Computed values

Formula  Symmetry  System  Theory  Remark  Result  experiment
orthorhombic Nb3B4  Immm, No. 71  -  DFT (r2SCAN)  -  lattice constant a 3.144 Å; lattice constant b 3.301 Å; lattice constant c 14.10 Å; density 7.309 g/cm³; mean distance to the nearest neighbour 2.071 Å  a = 3.137, b = 3.305, c = 14.82 Å (diffraction, on the paper's own axes), density 7.33 g/cm³ (D7b, orthorhombic)
monoclinic BiSbSe3  P21/m, No. 11  -  DFT (r2SCAN)  -  lattice constant a 7.027 Å; lattice constant b 4.088 Å; lattice constant c 10.82 Å; density 6.139 g/cm³; mean distance to the nearest neighbour 2.785 Å  -
orthorhombic CoAsS  Pmn21, No. 31  -  DFT (r2SCAN)  -  lattice constant a 3.464 Å; lattice constant b 4.582 Å; lattice constant c 5.544 Å; density 6.262 g/cm³; mean distance to the nearest neighbour 2.268 Å  CoAsS (cobaltite, Pca21): density 6.33 g/cm³ (natural mineral)
monoclinic AlB3N3As  Pm, No. 6  -  r2SCAN+rVV10  -  lattice constant a 5.015 Å; lattice constant b 2.690 Å; lattice constant c 6.075 Å; density 3.670 g/cm³; mean distance to the nearest neighbour 1.612 Å; β of the conventional cell 103.2 °  -
tetragonal Ba2RuFeO6  I4/mmm, No. 139  -  DFT (r2SCAN)  -  lattice constant a 5.680 Å; lattice constant c 8.037 Å; density 6.757 g/cm³; mean distance to the nearest neighbour 2.158 Å  -
L10 TiRh  -  -  DFT (r2SCAN)  doubtful: the cell's symmetry or starting geometry may have kept it from a lower structure  lattice constant a 3.165 Å; lattice constant c 2.955 Å  a = 4.173 Å (CuAu type)
monoclinic La2CoAg  P21/m, No. 11  -  DFT (r2SCAN)  -  lattice constant a 5.872 Å; lattice constant b 4.544 Å; lattice constant c 8.114 Å; density 7.277 g/cm³; mean distance to the nearest neighbour 2.745 Å; β of the conventional cell 110.4 °  -
tetragonal GdAgSe2  I41md, No. 109  at 6 GPa  DFT-PBEsol  -  lattice constant a 5.573 Å; lattice constant c 11.23 Å; density 8.055 g/cm³; mean distance to the nearest neighbour 2.787 Å; shortest distance from Ag to its first shell of neighbours 2.787 Å; longest distance from Ag to its first shell of neighbours 2.808 Å  GdAgSe2 (tetragonal, AgYbS2 type, I41md) at ambient pressure: density 7.03 g/cm³ (X-ray)
orthorhombic TiCu3Al  Cmcm, No. 63  -  DFT (r2SCAN)  -  lattice constant a 4.187 Å; lattice constant b 14.72 Å; lattice constant c 4.213 Å; density 6.792 g/cm³; mean distance to the nearest neighbour 2.526 Å  -
Mn2SnPb3  Fmm2  +2.4% biaxial strain in the (001) plane  DFT-PBEsol  -  lattice constant a 5.664 Å; lattice constant b 9.824 Å; lattice constant c 9.670 Å; density 10.49 g/cm³; mean distance to the nearest neighbour 2.893 Å; shortest distance from Mn to its first shell of neighbours 2.832 Å  -
trigonal In2Se  P-3m1, No. 164  -  DFT (r2SCAN)  -  lattice constant a 4.177 Å; lattice constant c 5.486 Å; density 6.184 g/cm³; mean distance to the nearest neighbour 2.954 Å  In2Se (phase not stated): density 6.17 g/cm³
Ti2InN MAX phase  -  -2.4% uniaxial strain along [1-100]  DFT (r2SCAN)  -  lattice constant a 3.021 Å; lattice constant c 14.14 Å; density 6.580 g/cm³; mean distance to the nearest neighbour 2.299 Å; shortest distance from In to its first shell of neighbours 2.972 Å; longest distance from In to its first shell of neighbours 3.085 Å  unstrained Ti2InN (P63/mmc): a = 3.077, c = 14.021 Å (powder, X-ray diffraction); unstrained Ti2InN (hexagonal, P63/mmc): density 6.54 g/cm³ (X-ray density)
In2O3  Cmc21  -  hybrid DFT (HSE06)  -  lattice constant a 11.17 Å; lattice constant b 6.244 Å; lattice constant c 5.612 Å; density 4.709 g/cm³; mean distance to the nearest neighbour 2.003 Å; shortest distance from O to its first shell of neighbours 1.971 Å  In2O3 (bcc, Ia-3): density 7.18 g/cm³
orthorhombic Ti4MoGeSi2  Imm2, No. 44  -  DFT (r2SCAN)  -  lattice constant a 3.692 Å; lattice constant b 4.258 Å; lattice constant c 15.33 Å; density 5.737 g/cm³; mean distance to the nearest neighbour 2.652 Å  -
cubic Ti3InN  Pm-3m, No. 221  -1.2% biaxial strain in the (111) plane  DFT (r2SCAN)  -  lattice constant a 4.178 Å; density 6.205 g/cm³; mean distance to the nearest neighbour 2.257 Å; shortest distance from Ti to its first shell of neighbours 2.089 Å; longest distance from Ti to its first shell of neighbours 2.089 Å; strain normal to the (111) plane 1.701 %  unstrained Ti3InN (cubic, Pm-3m): density 6.15 g/cm³ (X-ray density); unstrained Ti3InN (perovskite, Pm-3m): a = 4.19 Å
monoclinic Ca3TaO6  C2/m, No. 12  +4.5% biaxial strain in the (100) plane  DFT (r2SCAN)  -  lattice constant a 9.868 Å; lattice constant b 6.086 Å; lattice constant c 5.967 Å; density 4.596 g/cm³; mean distance to the nearest neighbour 2.106 Å; shortest distance from Ca to its first shell of neighbours 2.316 Å  -
trigonal VPt3Se4Te4  P3m1, No. 156  spins alternating (0001) planes  r2SCAN+D3(BJ)  -  lattice constant a 3.832 Å; lattice constant c 21.65 Å; density 8.820 g/cm³; mean distance to the nearest neighbour 2.608 Å  -
orthorhombic ordered Cd0.2Zn0.8O  Immm, No. 71  +4.5% uniaxial strain along [010]  DFT (r2SCAN)  -  lattice constant a 3.022 Å; lattice constant b 4.634 Å; lattice constant c 15.25 Å; density 7.058 g/cm³; mean distance to the nearest neighbour 2.105 Å; shortest distance from Cd to its first shell of neighbours 2.291 Å  -
BaLuAgS3  Cmcm  +1% biaxial strain in the (001) plane  DFT (r2SCAN)  -  lattice constant a 4.121 Å; lattice constant b 13.82 Å; lattice constant c 10.17 Å; density 5.920 g/cm³; mean distance to the nearest neighbour 2.644 Å; shortest distance from Ag to its first shell of neighbours 2.483 Å  -
rhombohedral InAlO3  R3c, No. 161  -0.5% biaxial strain in the (0001) plane  DFT (r2SCAN)  -  lattice constant a 5.116 Å; lattice constant c 13.38 Å; density 6.236 g/cm³; mean distance to the nearest neighbour 1.924 Å; shortest distance from In to its first shell of neighbours 2.097 Å; longest distance from In to its first shell of neighbours 2.271 Å  -
tetragonal CeCoNiAs2  P4/nmm, No. 129  -3.6% uniaxial strain along [110]  DFT (r2SCAN)  -  lattice constant a 4.127 Å; lattice constant c 9.270 Å; density 8.582 g/cm³; mean distance to the nearest neighbour 2.485 Å; shortest distance from Ce to its first shell of neighbours 3.039 Å; longest distance from Ce to its first shell of neighbours 3.548 Å  -
Nb2Si3C5  I-4m2  -3.6% biaxial strain in the (001) plane  DFT (r2SCAN)  -  lattice constant a 3.080 Å; lattice constant c 23.94 Å; density 4.827 g/cm³; mean distance to the nearest neighbour 1.924 Å; shortest distance from C to its first shell of neighbours 1.871 Å; longest distance from C to its first shell of neighbours 2.087 Å  -
rhombohedral SrZrO3  R-3, No. 148  -  DFT (r2SCAN)  -  lattice constant a 5.696 Å; lattice constant c 16.06 Å; density 5.009 g/cm³; mean distance to the nearest neighbour 2.142 Å  SrZrO3 (Pnma): density 5.48 g/cm³
rhombohedral TiMoSi6C8  R3m, No. 160  at 10 GPa  DFT (r2SCAN)  -  lattice constant a 3.065 Å; lattice constant c 62.14 Å; density 4.025 g/cm³; mean distance to the nearest neighbour 1.879 Å; shortest distance from Ti to its first shell of neighbours 1.955 Å; longest distance from Ti to its first shell of neighbours 2.072 Å  -
monoclinic In5AlP4Sb2  Cm, No. 8  -1% uniaxial strain along [010]  DFT (r2SCAN)  -  lattice constant a 22.27 Å; lattice constant b 4.242 Å; lattice constant c 7.429 Å; density 4.851 g/cm³; mean distance to the nearest neighbour 2.543 Å; shortest distance from Sb to its first shell of neighbours 2.632 Å  -
InGa2TeSe2  P3m1  +1% biaxial strain in the (0001) plane  HSE06+D3  -  lattice constant a 3.995 Å; lattice constant c 25.18 Å; density 5.152 g/cm³; mean distance to the nearest neighbour 2.576 Å; shortest distance from Se to its first shell of neighbours 2.531 Å; longest distance from Se to its first shell of neighbours 2.630 Å  -
orthorhombic LaLuAl2O6  Imm2, No. 44  -  DFT-PBEsol  -  lattice constant a 5.282 Å; lattice constant b 7.455 Å; lattice constant c 5.287 Å; density 7.399 g/cm³; mean distance to the nearest neighbour 1.973 Å  -
Sr3Ga2As4  C2/c  -1.6% biaxial strain in the (100) plane  hybrid DFT (HSE06)  -  lattice constant a 13.70 Å; lattice constant b 10.36 Å; lattice constant c 6.719 Å; density 4.890 g/cm³; mean distance to the nearest neighbour 2.667 Å; shortest distance from Ga to its first shell of neighbours 2.458 Å  unstrained Sr3Ga2As4 (C2/c): density 4.847 g/cm³ (single crystal, 200 K, calculated from X-ray cell)
trigonal NaTiS2  P-3m1, No. 164  at 15 GPa  DFT (r2SCAN)  -  lattice constant a 3.330 Å; lattice constant c 6.438 Å; density 3.624 g/cm³; mean distance to the nearest neighbour 2.456 Å; shortest distance from Ti to its first shell of neighbours 2.401 Å; longest distance from Ti to its first shell of neighbours 2.401 Å  -
cubic NaLaTa2O6  Fm-3m, No. 225  -  DFT-PBEsol  -  lattice constant a 7.984 Å; density 8.090 g/cm³; mean distance to the nearest neighbour 2.161 Å  -
orthorhombic LiMoPO  Pmma, No. 51  -1.2% biaxial strain in the (100) plane  DFT (r2SCAN)  -  lattice constant a 5.889 Å; lattice constant b 3.068 Å; lattice constant c 6.208 Å; density 4.437 g/cm³; mean distance to the nearest neighbour 2.048 Å; shortest distance from P to its first shell of neighbours 2.502 Å  -
TiRuNi3Al3  Amm2  -  DFT-PBEsol  -  lattice constant a 4.143 Å; lattice constant b 8.404 Å; lattice constant c 5.732 Å; density 6.755 g/cm³; mean distance to the nearest neighbour 2.506 Å  -